{"formula": "trigonal Mg2Hg2Se3Te", "sg": "No. 156", "case": "+2% (0001) biaxial strain", "xc": "LDA", "volume per atom [Å3/atom]": 29}
{"formula": "trigonal Li2BaCaSb2", "sg": "No. 164", "xc": "MACE-MPA-0 (machine-learned potential)", "volume per atom [Å3/atom]": 28}
{"formula": "Hf3Si3N8", "sg": "R-3m", "xc": "HSE06", "volume per atom [Å3/atom]": 11}
{"formula": "monoclinic ZrSe3", "sg": "No. 11", "xc": "HSE06+D3(BJ)", "volume per atom [Å3/atom]": 22, "experiment": "volume 23.89 Å³/atom (diffraction)"}
{"formula": "rhombohedral YSc2In2N5", "sg": "No. 166", "case": "-2.25% (0001) biaxial strain", "xc": "PBEsol", "volume per atom [Å3/atom]": 12}
{"formula": "cubic HfZr3O", "sg": "No. 221", "xc": "r²SCAN", "volume per atom [Å3/atom]": 19}
{"formula": "Fe3GeAl2", "sg": "P4/mmm", "xc": "HSE03", "remark": "doubtful: the cell isn't fully relaxed", "volume per atom [Å3/atom]": 13}
{"formula": "Sc6CuAuIn4", "sg": "I4/mmm", "case": "-3% biaxial strain in the (001) plane", "xc": "MACE-MPA-0 (machine-learned potential)", "volume per atom [Å3/atom]": 21}
{"formula": "tetragonal NaLiHgSiSe4", "sg": "No. 82", "xc": "PBEsol+D3(BJ)", "volume per atom [Å3/atom]": 25}
{"formula": "monoclinic BaPb2O3", "sg": "No. 15", "xc": "BEEF-vdW", "volume per atom [Å3/atom]": 23}
{"formula": "orthorhombic Nb3Ru6InGa2", "sg": "No. 71", "xc": "HSE12s", "volume per atom [Å3/atom]": 15}
{"formula": "LaFe2C2", "sg": "I4/mmm", "xc": "LDA", "volume per atom [Å3/atom]": 12}
{"formula": "PtSi4C4Sn", "sg": "P3m1", "case": "+0.5% biaxial strain in the (11-20) plane", "xc": "PET-OMat-S (machine-learned potential)", "volume per atom [Å3/atom]": 13}
{"formula": "rhombohedral Cd4Zn3S5Te2", "sg": "No. 160", "case": "at 1.5 GPa", "xc": "PBEsol", "volume per atom [Å3/atom]": 24}
{"formula": "monoclinic TiAl2", "sg": "No. 11", "xc": "HSE06", "volume per atom [Å3/atom]": 16, "experiment": "TiAl2 (Cmmm): volume 16.09 Å³/atom (diffraction)"}
{"formula": "trigonal Ti2CuAl9", "sg": "No. 164", "xc": "r²SCAN-L", "volume per atom [Å3/atom]": 15}